Crystal	Space group	System	expt.	Method	Result
hexagonal NbMoS2Se2	#187	-	-	DFT-r2SCAN	density of electronic states g(E) within roughly 0.2 eV on either side of the Fermi level 0.479 states/eV per atom
AuCuSb	P4/nmm	-	-	DFT-PBE	density of electronic states g(E) within roughly 0.2 eV on either side of the Fermi level 0.318 states/eV per atom
cubic TiC	#225	lattice parameters set to VC values	unstrained TiC (Fm-3m): shear modulus = 178 GPa (ceramic, 96% dense, pulse-echo ultrasonic), C12 = 113 GPa; unstrained TiC (cubic, Fm-3m): C11 = 500 GPa (single crystal, 298 K), C44 = 175 GPa (single crystal, 298 K); unstrained TiC (rocksalt, Fm-3m): Young's modulus = 430 GPa	DFT-PBE	density of electronic states g(E) within roughly 0.2 eV on either side of the Fermi level 0.137 states/eV per atom; isotropic shear modulus μ (Hill approximation) 237.0 GPa; E_Hill 593.4 GPa; elastic stiffness constant C11 837.1 GPa; elastic stiffness constant C12 179.0 GPa; elastic stiffness constant C44 189.8 GPa
AuTlSe2	I-4m2	+1% biaxial strain in the (001) plane	-	DFT-PBEsol	density of electronic states g(E) within roughly 0.2 eV on either side of the Fermi level 0.720 states/eV per atom; average Fermi velocity 4.241 10⁵ m/s; energy difference ΔE with respect to the unstrained lattice 0.113 meV/atom; ⟨σ_∥⟩ (tension positive) 0.180 GPa